Computed values

crystal; symmetry; system; theory; remark; net magnetic moment μ [μ_B/atom]; lab value
intermetallic CaGdIrPt; Amm2; -; PBEsol+SOC; -; 1.74; -
intermetallic Fe3Co5; Pmm2; constrained to the Ir3Co5 lattice; DFT-r2SCAN; doubtful: a control may not isolate what it is meant to, or may not be quite as described; 2.16; -
C10H12Br2CuN4O2; P-1; at 4 GPa; HSE06+D3(BJ); -; 0.03; -
chromium vanadium niobium nitride (CrV2NbN4); C2/m; -; OFR2; -; 0.34; -
calcium manganese oxide (CaMn2O3); Immm; -; DFT-PBEsol; -; 1.63; -
cobalt iron boride (CoFe7B4); Amm2; -; DFT-PBEsol; -; 1.02; -
silver potassium manganese telluride (AgKMnTe2); I-4m2; -; DFT-HSE06; -; 0.00; -
intermetallic VAu4; I4/m; UUD spin structure; DFT-PBEsol; -; 0.13; VAu4 (I4/m): saturation moment per atom 0.2013 μB (pulsed-field magnetization)
iron cobalt silicide (FeCo3Si2); C2/m; under an applied pressure of 2.5 GPa; DFT-HSE06; doubtful; 1.17; -
MnZn12; Im-3; on the lattice of MnAl12; OFR2; -; 0.25; -
cerium vanadate (CeVO4); C2/c; constrained to the CeNbO4 lattice; SOGGA; -; 0.17; -
TiIrCoPt; F-43m; -; PBEsol+SOC; -; 0.33; -
rhenium hexachloride (ReCl6); P-31m; +1% biaxial strain parallel to (0001); r²SCAN+rVV10; -; 0.14; -
chromium silver telluride (CrAg3Te4); P-43m; -; mBEEF; -; 0.14; -
paramontroseite VO2; Pnma; -0.8% biaxial strain in the (010) plane; DFT-r2SCAN; -; 0.33; -
KFeSe2; C2/c; -0.75% biaxial strain in the (001) plane; AM05; -; 0.00; -